Calculations on Sc2O2S (space group P6_3/mmc, no. 194) with HSE yield a calculated band gap of 3.2 eV.
Calculations on Ca2TiSiO6 (space group P2_1/c, no. 14) with HSE yield a calculated band gap of 4.4 eV.
With r2SCAN+rVV10, we obtain for RbSn2I2F (space group P-3m1, no. 164) a calculated band gap of 0.0 eV.
With r²SCAN, we obtain for Na5Mg7Ag2Sb7 (space group Pm, no. 6) a calculated band gap of 0.9 eV.
Calculations on La2SnS4 (space group I-42d, no. 122) with HSE06 with spin-orbit coupling yield a calculated band gap of 2.2 eV.
As measured, YCuTe2 (low-temperature trigonal, P-3m1) has a band gap of 0.6 eV (ceramic). Calculations on YCuTe2 (space group P3m1) with HSE06+D3 yield a calculated band gap of 1.1 eV.
Calculations on HgCdSiSe4 (space group I-4, no. 82) with DD-r2SCANH with spin-orbit coupling yield a calculated band gap of 2.2 eV.
With G0W0 with spin-orbit coupling, we obtain for MgIn2SnP4 (space group Pmn2_1, no. 31) a calculated band gap of 2.0 eV.
With r²SCAN, we obtain for TmNi2In (space group P63/mmc) (no spin) (remark: 4f levels left out) a calculated band gap of 0.0 eV.
With GW (G0W0 from r2SCAN), we obtain for KTl2GaF6 (space group Fm-3m, no. 225) (start: r²SCAN) a calculated band gap of 7.8 eV.
With r²SCAN, we obtain for CaSn4 (space group Cmmm, no. 65) a calculated band gap of 0.0 eV.
With G0W0 with spin-orbit coupling, we obtain for Rb2BiF5 (space group P4mm, no. 99) a calculated band gap of 7.2 eV.